compound & space group & system & theory & remark & result & measured \\
\hline
(11-20) Al3PAs2 surface & P3m1, #156 & film thickness 4.0 Å & HSE03 & - & conduction band minimum below the vacuum level 3.58 eV & - \\
Pd6ZnPb & P4/mmm, #123 & neutral Pd antisite on the Pb site, cell size N_atoms = 32 & DFT-PBEsol & - & D(E) averaged from about 0.4 eV below to about 0.4 eV above EF 0.889 states/eV per atom & - \\
Ge4SSe3 & Pm, #6 & Al-for-Ge substitution (site 4 of 4), Al doping level: 6.25% & r2SCAN+rVV10 & - & unit cell dimension a 4.543 Å; cell length b 3.744 Å; unit-cell parameter c 10.74 Å; mean dopant-site bond length (CN = 3) 2.462 Å; volume change per atom -0.960 % & - \\
vacancy-ordered double perovskite Cs2PtBr6 & Fm-3m & neutral Br vacancy, 36-atom cell & HSE06@PBE & - & computed widest band gap in the vicinity of the Fermi level 1.511 eV; computed E_gap (HOMO-LUMO) 1.511 eV; total spin magnetic moment of the cell 1 μ_B; largest local magnetic moment (spin contribution) 0.420 μ_B & undoped Cs2PtBr6 (Fm-3m): optical gap = 1.88 eV (powder) \\
Ta3AlC2 & P63/mmc, #194 & N-for-C substitution, 1 of 16 replaced & MACE-MPA-0 (machine-learned potential) & - & substitutional energy -0.40 eV & - \\
Ta3Nb2C5 & R-3m, #166 & - & DFT-PBE & - & D(E) averaged from about 0.4 eV below to about 0.4 eV above EF 0.336 states/eV per atom & - \\
TiRuNb2O8 & C222 & - & DFT-PBE & doubtful: it includes the strain energy of another functional's geometry & alloy formation enthalpy from the I-4m2 parent compounds TiNbO4 and RuNbO4 -45.29 meV atom⁻¹ & - \\
CoNi2 & P-3m1 & - & PET-OMat-S (machine-learned potential) & - & softest optical mode frequency at q = 0 (negative if unstable) 120.8 cm⁻¹ & - \\
NKN (KNaNb2O6) & P4/mmm, #123 & - & PET-OMAD-S (machine-learned potential) & doubtful: the cell and its end members may not have kept one structure & alloy formation enthalpy from the P4/mbm parent compounds NaNbO3 and KNbO3 8.000 meV atom⁻¹ & - \\
(100) TaWMo surface & Fmm2, #42 & film thickness 6.4 Å & PET-OMAD-S (machine-learned potential) & - & E_surf 3.66 J/m^2 & - \\
(100) Cd2Hg3SeTe4 surface & Imm2, #44 & film thickness 4.6 Å & DFT-PBEsol & - & E_surf 0.18 J/m^2 & - \\
antiperovskite La3InN & Pm-3m, #221 & neutral missing In atom, 40-atom supercell, elemental reference states & DFT-r2SCAN & - & formation enthalpy 3.83 eV & - \\
(100) CaCo2P2 surface & I4/mmm, #139 & film thickness 7.7 Å & DFT-PBE & - & vacuum work function 4.09 eV & - \\
(110) RhAl3 surface & P4/mmm, #123 & film thickness 6.0 Å & DFT (LDA) & - & computed electronic band gap 0.00 eV & - \\
(10-10) wurtzite gallium(III) antimonide surface & - & film thickness 11.2 Å & PBE+D3(BJ) & - & VBM depth below vacuum 4.34 eV & GaSb (F-43m): ionisation energy = 4.91 eV \\
LuNiP & F-43m & (110) surface, 10.2 Å film & PET-OMat-S+D3(BJ) (machine-learned potential) & - & E_surf 1.86 J/m^2 & - \\